How well do first-principles methods describe NiC6ON2H4Cl2 (P2/c)?

Volume: calculated: r2SCAN+rVV10 11.4 Å³/atom | lab: 11.98 Å³/atom (293 K, diffraction)